Ge2SSe, sheet / PBE / valence band maximum below the vacuum level: 4.67 eV
alpha-Ta5Si3 in I4/mcm, -0.8% biaxial strain in the (001) plane / r2SCAN / lattice strain perpendicular to the (001) planes: 0.618 %
Sr2TiHfO6 in P4/mmm / PBEsol / E_form: -3.34 eV per atom
hexagonal Mo2SSe3 in P-6m2, biaxially strained by -1.5% in the (0001) plane / PBEsol / m_e*: 0.58 m_e
tetragonal Ni (nickel) in I4/mmm / AM05 / calculated band-gap energy: 0.00 eV; vs measured: Ni (phase not stated): band gap = 0 eV (a metal, no gap)
Ti4HfCN4 in R3m, +2% uniaxial strain along [11-20], other dimensions held / PBE / calculated band-gap energy: 0.00 eV
monoclinic GaAlO3 in P21, uniaxially strained by -0.75% along [100] / GW (G0W0@PBE) / calculated band-gap energy: 6.01 eV; vs measured: GaAlO3 (alloy, R-3c): band gap = 6.45 eV (film, XPS energy-loss onset)
tetragonal KCdSb in P4/nmm / r2SCAN+D4 / single-crystal elastic constant C44: 10.16 GPa / ν_H: 0.276 / longitudinal wave velocity of the polycrystalline aggregate: 3.077 km/s / transverse elastic wave velocity in the polycrystal: 1.712 km/s / Debye temperature from elastic wave velocities: 179.4 K; vs measured: longitudinal speed of sound = 2.688 km/s (tetragonal, ceramic, 300 K, ultrasonic echometer), transverse speed of sound = 1.565 km/s (tetragonal, ceramic, 300 K, ultrasonic echometer)
tetragonal BaPt2S3 in P41212, biaxially strained by +1.6% in the (001) plane / HSE06@PBE / calculated band-gap energy: 1.97 eV
trigonal AuInSeTe in P3m1, at 8 GPa / PBE / lattice parameter along the a axis: 4.304 angstrom / lattice parameter c: 6.864 angstrom / ρ_calc: 7.816 g/cm³ / mean nearest-neighbour distance: 2.582 angstrom / smallest first-neighbour distance of tellurium: 2.811 angstrom / longest Te bond length in the first coordination shell: 2.846 angstrom
monoclinic WMoS2Se2 in Pm, uniaxially strained by +3% along [100] / PBE+D3(BJ) (remark: without LO-TO splitting) / highest Γ-point phonon frequency: 421 cm-1
trigonal SiGe in P3m1 / PET-OMAD-S (machine-learned potential) / atomic volume: 21.2 Å3/atom
VSn2S6, sheet, +2% biaxial strain in its plane / PBE (remark: doubtful) / DOS near E_F (about ±0.2 eV): 0.433 states/eV per atom / strain energy: 7.662 meV/atom / average in-plane stress (tensile positive): 1.478 N/m
HfGe3O8 in I4/mmm, on the lattice of HfZr3O8 / PBE / calculated band-gap energy: 0.00 eV
monoclinic WMo3O12 in Pm, uniaxially strained by -1.2% along [100] / rev-vdW-DF2 / m_e*: 0.74 m_e
orthorhombic BaAl2HfO6 in Imm2 / PBE / ρ_calc: 6.855 g/cm³ / mean nearest-neighbour distance: 2.005 angstrom / lattice parameter along the a axis: 5.537 angstrom / unit-cell parameter b: 7.605 angstrom / lattice parameter c: 5.359 angstrom / mean bond length between the Ba site and its 5 nearest neighbours: 2.595 angstrom